cubic Nb₃Rh (space group Pm3̄n, No. 223) by LAK → volume 18.1 Å³ per atom [measured: volume 16.73 Å³/atom (diffraction)]